Calculated properties

When α-gallium oxide (R-3c) (+3% biaxial strain in the (0001) plane) is calculated with GFN1-xTB (tight binding), the mean atomic volume is 10.8 Å^3/atom. Experimentally, unstrained Ga2O3 (C2/m) has a volume of 10.44 Å³/atom (273 K, diffraction).